Simulation summary

Calculations on V_Sr⁰ in Sr2CaF6 in P-3m1, #164 (36-atom supercell) with LDA yield a mean radial shift ⟨Δr⟩ of the defect's first neighbours (negative if inward) of 0.145 Å and a largest atomic shift in the host crystal of 0.175 Å.

With PET-OMAD-S (machine-learned potential), we obtain for an ultrathin sheet of Al2Ga4Se3S3 a mixing enthalpy ΔH_mix with respect to Ga2SeS and Al2SeS in the same 2D structure of 0.143 meV per atom.

Calculations on the (11-20) surface of AlBNP in P3m1 (6.3 Å film) with rev-vdW-DF2 yield a CBM depth below vacuum of 3.6 eV.

With PBEsol, we obtain for an ultrathin sheet of Sn2Pt2S4Te3Se a mixing enthalpy ΔH_mix with respect to SnPtS2Se2 and SnPtS2Te2 in the same 2D structure of 2.379 meV per atom.

With HSE06, we obtain for the (110) face of chalcopyrite CuAlTe2 (4.2 Å slab) an ionization energy of 6.0 eV.

Calculations on CuInSTe in R3m, #160 with rSCAN yield a theoretical band gap Eg of 0.0 eV.

Calculations on D022 VNi3 in I4/mmm, #139 with PBEsol yield a cell parameter a of 3.480 Å, a c-axis length of 7.110 Å, a crystal density of 8.758 g/cm3, an average nearest-neighbour interatomic distance of 2.460 Å and a smallest interatomic separation of 2.460 Å. Experimentally, VNi3 (I4/mmm) has a = 3.522, c = 7.184 Å (diffraction).

With LDA, we obtain for the (11-20) face of hexagonal MoP (6.5 Å slab) a N(E) within ~0.2 eV of EF of 0.792 states/eV per atom.

Calculations on the (11-20) surface of KCaCO3F in P-6m2 (7.6 Å film) with PBE+D3(BJ) yield an ionization energy of 5.5 eV.

Calculations on the (010) face of GaAl4AsSb4 in P1, #1 (6.5 Å slab) with r²SCAN yield a theoretical lowest direct band-gap energy E_dir of 0.565 eV.

With PBEsol, we obtain for Ga_Zn in CdZnTi2O6 in R3, #146 (1 in every 4 substituted) a theoretical largest eigenvalue gap in the neighborhood of the Fermi level of 2.975 eV and a theoretical highest occupied to lowest unoccupied eigenvalue gap of 0.036 eV.

Calculations on the (110) face of rock salt NaCl in Fm-3m, #225 (18.1 Å slab) with WC (remark: doubtful: it includes the strain energy of another functional's geometry) yield a surface energy of 0.3 J m⁻². Experiment gives NaCl (Fm-3m) a surface energy of 0.3 J/m² (in air, splitting).